Task: estimate the LDA result for Zn₂Co₃Nb₂ [R3̄m] (spins ferromagnetic).
Answer: magnetic moment 0.08 Bohr magnetons per atom

Q: What does HSE give for Pd₆CoFe [P4/mmm] (at 5 GPa)?
A: The magnetic moment is 0.98 Bohr magnetons per atom.

Task: estimate the r²SCAN result for V3Fe4 [I4/mmm] (remark: doubtful).
Answer: magnetic moment 0.89 Bohr magnetons per atom

Task: estimate the GGA-PBEsol result for Ag₂CoSc₃ [P4/mmm] (+1.5% biaxial strain in the (001) plane).
Answer: magnetic moment 0.08 Bohr magnetons per atom

Q: What does r²SCAN give for Co₆VTa [Pmm2] (remark: doubtful)?
A: The magnetic moment is 0.77 Bohr magnetons per atom.

Q: What does LDA give for ZrV2SnSe8 [P-3m1] (spins ferromagnetic)?
A: The magnetic moment is 0.19 Bohr magnetons per atom.

Q: What does HSE give for Pt₃Fe [I4/mmm]?
A: The magnetic moment is 1.19 Bohr magnetons per atom.
As measured, Fe0.25Pt0.75 (alloy, Fm-3m) has a saturation moment per atom of 0.94 μB (4.2 K, magnetization).

Q: What does GGA-PBEsol give for Ni₃PtFe₃Mn [Imm2] (+1% biaxial strain in the (001) plane, other dimensions held)?
A: The magnetic moment is 1.59 Bohr magnetons per atom.

Task: estimate the r²SCAN result for Mn₄CdMgS₂Se₄ [P1] (on the lattice of MgCdZn4S2Se4).
Answer: magnetic moment 1.67 Bohr magnetons per atom

Q: What does MS-PBEl give for VZrTiTe₆ [Cm] (+1.6% biaxial strain in the (001) plane, other dimensions held)?
A: The magnetic moment is 0.19 Bohr magnetons per atom.

Task: estimate the r²SCAN result for CuZn₅SiO₈ [Immm] (remark: doubtful: two programs disagree under PBEsol).
Answer: magnetic moment 0.07 Bohr magnetons per atom

Task: estimate the HSE result for PbCoGdSi₂ [Aem2] (at 2.5 GPa).
Answer: magnetic moment 1.40 Bohr magnetons per atom

Task: estimate the HSE result for Hf2TaTiO8 [C222].
Answer: magnetic moment 0.08 Bohr magnetons per atom

Q: What does LDA give for CrMo₂NbN₂ [P4mm] (+3% biaxial strain in the (001) plane)?
A: The magnetic moment is 0.33 Bohr magnetons per atom.

Q: What does r²SCAN give for MnPt [P4/mmm] (+2% biaxial strain in the (100) plane)?
A: The magnetic moment is 0.00 Bohr magnetons per atom.

Task: estimate the GGA-PBEsol result for Al₄Fe₅Cr [P4/mmm].
Answer: magnetic moment 0.13 Bohr magnetons per atom